We ran DFT-PBEsol on Rb2K2AuICl2 in P2/m and found that its aggregate shear-wave velocity VS is 1.397 km s⁻¹ and its θD^el is 138.5 K.
We ran DFT (r2SCAN) on LaAgPdIn in R3m and found that its mean density of states in a window of roughly ±0.2 eV centred on EF is 0.747 states/eV per atom, its average Fermi velocity is 3.982 10⁵ m/s, its polarization-averaged intraband plasma energy is 4.403 eV, its ħω_p,ab is 5.112 eV, its c-axis Drude plasma frequency is 2.427 eV and its bulk resistivity × MFP, directional mean is 12.86 10⁻¹⁶ Ω m².
When CuPt3 in P4/mmm is calculated with SCAN+rVV10 (remark: doubtful), the mean density of states in a window of roughly ±0.2 eV centred on EF is 1.205 states/eV per atom and the average Fermi velocity is 3.901 10⁵ m/s.
We ran DFT (LDA) on Nb5VMo2 in C2 and found that its mean density of states in a window of roughly ±0.2 eV centred on EF is 1.045 states/eV per atom.
We ran DFT (r2SCAN) on Rb2KTeH in P4/mmm (uniaxially strained by +1% along [100]) and found that its average volume per atom is 34 A^3/atom.
When HfTi2S6 in P-31m is calculated with PET-MAD-S 1.6+D3(BJ) (machine-learned potential), the average volume per atom is 20 A^3/atom.
In experiments on unstrained Sr2Sb2O2S3 (P21/c), the band gap is 2.44 eV (powder, diffuse reflectance). When Sr2Sb2O2S3 in C2/m (+1.2% biaxial strain in the (001) plane) is calculated with DD-RSH-CAM, the theoretical minimum direct energy gap is 1.799 eV.
Experiment gives MgTe (P63mc) a volume of 33.00 Å³/atom (diffraction). When magnesium telluride in P42/mnm is calculated with DFT (LDA), the average volume per atom is 34 A^3/atom.
We ran GW (G₀W₀@r²SCAN) on germanium(IV) nitride in I-43d and found that its theoretical minimum direct energy gap is 3.688 eV.
We ran DFT-PBEsol on CuSnBi in F-43m (at a pressure of 1.5 GPa) and found that its lowest optical phonon frequency at Γ (imaginary shown as negative) is 92.57 cm^-1.
When CaMnSn in P4/nmm is calculated with DFT (r2SCAN) (remark: not the ground state), the magnetization M is 1.5 μB/atom.
We ran HISS on Ti3C2N in I4/mmm (remark: without LO-TO splitting) and found that its highest-frequency Γ mode without LO–TO splitting is 719 cm^-1.
We ran TPSS on ScY2P in R-3m and found that its heat of formation is -0.7 eV per atom.
When BaSbBi in Cmmm (at a pressure of 4.5 GPa) is calculated with DFT (r2SCAN) (remark: doubtful), the mean density of states in a window of roughly ±0.2 eV centred on EF is 0.313 states/eV per atom.
We ran HSE06+D3(BJ) on Nb2AgCl12 in P-1 and found that its theoretical E_gap is 0.0 eV.
We ran DFT-PBEsol on Ta2Pd in I4/mcm (cell parameters taken from Ta2Ni) and found that its phonon contribution to the basal-plane electrical resistivity at 300 K is 65.71 uOhm cm, its e-ph resistivity at 300 K (I ∥ c) is 41.22 uOhm cm, its electron-phonon coupling parameter is 0.844 and its electronic mean free path at T = 300 K is 2.049 nm.